DFT results

In<sub>4</sub>Se<sub>3</sub>S in Cm, #8, under biaxial strain of +3% in the (100) plane
functional: PBE+D3(BJ)
energy relative to the unstrained cell: 11.17 meV/atom
mean in-plane stress, positive in tension: 2.002 GPa

AIS in R-3m, #166
functional: DFT-r2SCAN
lattice constant a: 3.788 Å
lattice constant c: 19.26 Å
density: 5.971 g/cm³
mean distance to the nearest neighbour: 2.682 Å
expt.: a = 3.772, c = 19.349 Å (293 K, synchrotron powder X-ray diffraction); AgInS2 (chalcopyrite, I-42d): density = 5 g/cm³ (low-temperature form)

rock-salt ZnO in Fm-3m
functional: rSCAN
remark: doubtful: it includes the strain energy of another functional's geometry
energy of formation: -1.55 eV per atom
expt.: ZnO (zincite, P63mc): formation enthalpy = -348.28 kJ/mol (298 K)

SnSi<sub>4</sub>Ge<sub>5</sub> in Cm, #8, uniaxial strain ∥ [001]: -3%
functional: GFN1-xTB (tight binding)
energy relative to the unstrained cell: 7.661 meV/atom
uniaxial stress, positive in tension: -3.397 GPa

HfGeTi<sub>2</sub>O<sub>8</sub> in Pmm2, #25, [010], [001] shear strain component = +0.75%
functional: r²SCAN0
calculated band gap: 4.99 eV

H<sub>4</sub>NBr phase IV
functional: r²SCAN+rVV10
shear modulus (Hill average): 13.66 GPa
Young's modulus (Hill average): 34.57 GPa
elastic constant C11: 43.96 GPa
elastic constant C12: 14.82 GPa
elastic constant C44: 13.09 GPa

Al<sub>2</sub>AsSb in P3m1, #156, under biaxial strain of +2% in the (0001) plane
functional: GW (G₀W₀@PBEsol)
calculated band gap: 0.81 eV

Al<sub>2</sub>Ni<sub>3</sub>Mn in P4/mmm, #123, uniaxial strain ∥ [100]: -1.5%
functional: PET-OMat-S (machine-learned potential)
volume: 12.1 Å³ per atom

Cs2SeBr6 in Fm-3m
functional: DFT-PBE
energy of formation: -1.08 eV per atom

SnHfO<sub>4</sub> in Cmmm, #65
functional: LAK
volume: 12.4 Å³ per atom

PZT 60/40 in R3m, #160, under biaxial strain of -2.4% in the (0001) plane
functional: MACE-MPA-0 (machine-learned potential)
volume: 14.0 Å³ per atom

PtCo<sub>2</sub>Fe in Cm, #8, uniaxial strain ∥ [001]: +0.75%
functional: SevenNet-l3i5 (machine-learned potential)
energy relative to the unstrained cell: 0.598 meV/atom
uniaxial stress, positive in tension: 2.065 GPa

AlCdCoRu in P4mm, #99
functional: revPBE
calculated band gap: 0.00 eV

AlCuPt in P3m1, #156, at the lattice parameters of NiCuAl
functional: DFT-PBEsol
density of states within about 0.2 eV of the Fermi level: 0.440 states/eV per atom
mean Fermi velocity: 7.272 10⁵ m/s
Drude plasma energy (mean over directions): 7.711 eV
Drude plasma energy (in the basal plane): 7.271 eV
Drude plasma energy (along c): 8.522 eV
resistivity times mean free path, ρλ (mean over directions): 7.090 10⁻¹⁶ Ω m²

Na2CuP in Cmcm
functional: DFT-PBEsol
volume: 19.2 Å³ per atom
expt.: volume = 20.05 Å³/atom (diffraction)

Mn<sub>5</sub>Sb<sub>3</sub>O<sub>14</sub> in P31m, #157
functional: PBE+U
net moment: 0.73 μB per atom

blue gold (In<sub>2</sub>Au)
functional: DFT-PBEsol
bulk modulus: 70 GPa

α-WB in I41/amd, -4.5% uniaxial strain along [001]
functional: DFT-r2SCAN
lattice constant a: 3.175 Å
lattice constant c: 16.14 Å
density: 15.89 g/cm³
mean distance to the nearest neighbour: 2.103 Å
shortest distance from B to its first shell of neighbours: 1.894 Å
longest distance from B to its first shell of neighbours: 1.894 Å
expt.: unstrained WB (tetragonal, I41/amd): a = 3.11, c = 16.92 Å; unstrained WB (α, I41/amd): density = 15.744 g/cm³

TiWO<sub>4</sub> in Cmmm, #65
functional: PET-MAD-S 1.6 (machine-learned potential)
volume: 10.8 Å³ per atom

CuGaO2 in I4mm, at 16 GPa
functional: optB88-vdW
mean Fermi velocity: 6.126 10⁵ m/s

ReVSe<sub>2</sub>S<sub>2</sub>, atomically thin sheet, uniaxially strained in-plane by +1%, normal to a shortest lattice vector, remaining dimensions unchanged
functional: DFT-PBE
remark: doubtful
ionization potential: 5.34 eV

CaSrO<sub>2</sub> in R-3m, #166
functional: SevenNet-l3i5 (machine-learned potential)
elastic constant C44: 61.15 GPa
Poisson's ratio (Hill average): 0.232
longitudinal speed of sound in a polycrystal: 6.354 km/s
transverse speed of sound in a polycrystal: 3.752 km/s
elastic Debye temperature: 492.4 K

Sn<sub>3</sub>GeTe<sub>4</sub> in R3m, #160, under biaxial strain of +2.4% in the (10-10) plane, other dimensions fixed
functional: DFT-PBEsol
mean distance to the nearest neighbour: 2.956 Å
shortest distance from Te to its first shell of neighbours: 2.849 Å
longest distance from Te to its first shell of neighbours: 3.512 Å

platinum(IV) sulfide in P-3m1, #164, under biaxial strain of -0.8% in the (0001) plane
functional: r²SCAN+D3(BJ)-ATM
remark: doubtful: it relaxed to a cell whose proportions differ from the given one's by over 8%
volume: 19.0 Å³ per atom
expt.: unstrained PtS2 (P-3m1): volume = 18.26 Å³/atom (diffraction)